First-principles data

Experimentally, CaZrO3 (Pnma) has a formation enthalpy of -1776 kJ/mol (powder, 298.15 K, hydrofluoric acid solution calorimetry). According to MACE-MPA-0 (machine-learned potential), trigonal CaZrO<sub>3</sub> (#156) has a heat of formation of -3.26 eV atom⁻¹. According to DFT-PBE, monoclinic HfZrSi<sub>2</sub> (#11) has a heat of formation of -0.87 eV atom⁻¹. At the SevenNet-l3i5 (machine-learned potential) level, Mg2SnGe5O8 (Pm) shows a heat of formation of -1.43 eV atom⁻¹. Experimentally, CoSi2 (Fm-3m) has a formation enthalpy of -100 kJ/mol. At the DFT-PBEsol level, fluorite-type CoSi<sub>2</sub> shows a heat of formation of -0.58 eV atom⁻¹. At the PET-OMAD-S (machine-learned potential) level, Rb6PAs (P-6m2) shows a heat of formation of -0.21 eV atom⁻¹. According to TPSS, a sheet of Sn2SSe3 (Cm) (1 layer) (remark: doubtful: it includes the strain energy of another functional's geometry) has a heat of formation of -0.40 eV atom⁻¹. At the DFT-PBEsol level, W3SiC4 (P-43m) shows a heat of formation of 0.49 eV atom⁻¹. In experiments on SnO2 (tetragonal, P42/mnm), the formation enthalpy is -577.63 kJ/mol (298 K). At the DFT-PBE level, trigonal SnO<sub>2</sub> (#152) (remark: doubtful: it includes the strain energy of another functional's geometry) shows a heat of formation of -1.29 eV atom⁻¹.